Simulation summary

When Li2CdSiS2Se2 (Cc) (+0.75% isotropic strain within the (001) plane) is calculated with r²SCAN, the hole effective mass (harmonic mean over directions) is 0.887 mₑ, the energy difference ΔE with respect to the unstrained lattice is 0.544 meV/atom and the average in-plane normal stress (+ tensile, − compressive) is 0.621 GPa.

We ran HSE on NdPd2Sn2 (I4/mmm) (remark: doubtful: the cell isn't fully relaxed) and found that its mean atomic volume is 22.7 Å^3/atom.

We ran DFT-LDA on chlorogermane (GeH3Cl) (Cmc21) (biaxially strained by +2% in the (001) plane, cell otherwise fixed) and found that its average electron effective mass is 0.57 mₑ.

We ran MACE-MPA-0 (machine-learned potential) on Sr2IrInO6 (C2/m) (remark: without LO-TO splitting) and found that its top zone-centre optical mode is 669 cm^-1.

When TaV4W5 (P4/mmm) is calculated with PET-MAD-S 1.6 (machine-learned potential), the formation enthalpy is -0.11 eV atom⁻¹.

We ran MACE-MPA-0 (machine-learned potential) on La2NiAl4Si2 (I4/mmm) and found that its mean atomic volume is 19.9 Å^3/atom.

We ran GGA-PBEsol on Y3GeC (Pm-3m) (lattice parameters set to Y3SnC values) and found that its D(E) averaged from about 0.2 eV below to about 0.2 eV above EF is 0.448 states/eV per atom.

In experiments on PtZn (P4/mmm), the volume is 14.40 Å³/atom (diffraction). When PtZn (Pmmn) is calculated with PET-OMAD-S (machine-learned potential), the mean atomic volume is 14.3 Å^3/atom.

We ran GAM on ScIn3AlN5 (Imm2) (+2% isotropic strain within the (001) plane) and found that its mean atomic volume is 15.0 Å^3/atom.

We ran PET-MAD-S 1.6 (machine-learned potential) on Mg2ZnSb2 (P3m1) and found that its mean atomic volume is 24.7 Å^3/atom.

We ran PBE0 on lithium nitride (Li3N) (P6/mmm) (biaxially strained by +2.4% in the (0001) plane, cell otherwise fixed) and found that its calculated Eg (direct) is 2.805 eV.

We ran r²SCAN on MgZrIrRh (P-42m) and found that its D(E) averaged from about 0.4 eV below to about 0.4 eV above EF is 0.304 states/eV per atom.

We ran GW (G0W0@r2SCAN) on CsK2I3 (P-3m1) and found that its calculated energy band gap is 6.38 eV.

When Ta5Nb3 (P4/mmm) (+1.5% isotropic strain within the (001) plane) is calculated with GGA-PBEsol, the mean atomic volume is 17.8 Å^3/atom.

When Hg5Se2Te3 (Immm) is calculated with r²SCAN, the calculated energy band gap is 0.00 eV.

We ran MS-B86bl on Sn5Ge6C (Pm) and found that its calculated energy band gap is 0.00 eV.

When strontium peroxide (SrO2) (Pnma) (+1.6% isotropic strain within the (001) plane) is calculated with HSE06+BSE, the Eb^exc of the direct-exciton ground state is 2.560 eV.

We ran r²SCAN on LiH3N3C3O3Cl (R3m) and found that its formation enthalpy is -0.93 eV atom⁻¹.

We ran r²SCAN on Sn3Ge12Pb (P3m1) and found that its mean atomic volume is 26.1 Å^3/atom.

We ran r²SCAN on CsNa2SbSe4 (I-42m) (uniaxial strain ε = +1.6% along [100]) and found that its hole effective mass (harmonic mean over directions) is 1.681 mₑ, its energy difference ΔE with respect to the unstrained lattice is 0.680 meV/atom and its uniaxial normal stress (compression negative) is 0.459 GPa.

We ran HSE06+D3 on BiNS2F6 (Cmmm) (+1.5% shear strain between [100] and [010]) and found that its calculated Eg (direct) is 3.067 eV, its energy difference ΔE with respect to the unstrained lattice is 0.063 meV/atom and its τ_shear is 0.056 GPa.

We ran optB88-vdW on strontium hexaboride (SrB6) (Pm-3m) and found that its K0 is 148 GPa.

When Ti4NiAl5 (P4/mmm) is calculated with HSE, the D(E) averaged from about 0.2 eV below to about 0.2 eV above EF is 0.457 states/eV per atom.

We ran HSE06+D3(BJ) on C6F8O4 (P-1) (under 3 GPa pressure) and found that its calculated Eg (direct) is 4.594 eV.

We ran rev-vdW-DF2 on Ga7AlTe2Se6 (P3m1) (-1% uniaxial strain along [1-100]) and found that its hole effective mass (harmonic mean over directions) is 0.200 mₑ, its energy difference ΔE with respect to the unstrained lattice is 0.760 meV/atom and its uniaxial normal stress (compression negative) is -0.782 GPa.

When Sr2PtO4 (Cmmm) is calculated with r²SCAN, the shear sound speed (polycrystalline) is 2.737 km/s and the θD^el is 354.5 K.

When RuWO5 (Amm2) (+0.75% isotropic strain within the (100) plane) is calculated with r²SCAN, the mean atomic volume is 13.1 Å^3/atom.

In the lab, C11H12FIN4O3 (P1) shows a volume of 10.30 Å³/atom (293 K, diffraction). We ran rVV10 on C11H12FIN4O3 (P1) and found that its mean atomic volume is 9.9 Å^3/atom.

We ran TPSSh on Cd2SiGeP3Sb (P1) and found that its calculated energy band gap is 1.30 eV.

When CaMg2As2O8 (R-3) is calculated with SevenNet-0 (machine-learned potential) (remark: without LO-TO splitting), the top zone-centre optical mode is 876 cm^-1.

In the lab, C2H5NO2 (P31) at ambient pressure shows an optical gap of 4.86 eV (UV-vis transmission). When gamma-glycine (C2H5NO2) (under 4 GPa pressure) is calculated with HSE06+D3, the calculated energy band gap is 6.82 eV.

When C40H42 (P-1) (under 1 GPa pressure) is calculated with rVV10, the distance from C to its farthest first-shell neighbor is 1.505 angstrom and the relative volume change is -6.300 %.